formula & space group & method & volume per atom [A^3/atom] & observed \\
\hline
GaCuBaP$_2$ & I-4m2, tetragonal & r2SCAN & 20 & - \\
Mg2PN3 & Cmc21 & r2SCAN & 11 & volume 10.87 Å³/atom (diffraction) \\